Experiment gives ZrGeO4 (I41/a) a volume of 10.41 Å³/atom (diffraction). According to SevenNet-0 (machine-learned potential), ZrGeO$_{4}$ in C2/m has an average volume per atom of 13.5 Å3/atom. According to PBEsol, BaMg2P2 in Fddd has an average volume per atom of 24.9 Å3/atom. At the AM05 level, KCu$_{2}$VO$_{4}$ in I-42m shows an average volume per atom of 12.6 Å3/atom. When unstrained GaAs (F-43m) is measured, the volume is 22.59 Å³/atom (diffraction). At the PBEsol+D3 level, cubic GaAs (-1% biaxial strain in the (110) plane) shows an average volume per atom of 22.4 Å3/atom. According to LDA, NiRu$_{2}$Al$_{3}$ in P-3m1 has an average volume per atom of 12.4 Å3/atom. At the r2SCAN level, MgCdZnO3 in P-3m1 (-2% uniaxial strain along [0001]) shows an average volume per atom of 10.6 Å3/atom. At the OFR2 level, Sc4InN5 in Immm shows an average volume per atom of 11.6 Å3/atom. According to PBEsol, LaTi$_{2}$Rh$_{2}$ in Fmmm (remark: doubtful: it relaxed to a cell whose proportions differ from the given one's by over 8%) has an average volume per atom of 19.3 Å3/atom.